compound	symmetry	system	expt.	functional	result
CrCoS2Br2	-	sheet	-	r2SCAN meta-GGA	magnetic moment 0.5 μB per atom
TiCr2NbO8	C222	on the lattice of TiV2NbO8	-	HSE06 hybrid DFT	magnetic moment 0.4 μB per atom
Mo3Ta4	I4/mmm	-2% uniaxial strain along [100]	-	PET-MAD-S 1.6 (machine-learned potential)	atomic volume 17 Å³/atom
Gd2O2Te	I4/mmm	-	volume = 19.67 Å³/atom (diffraction)	MACE-MPA-0 (machine-learned potential)	atomic volume 20 Å³/atom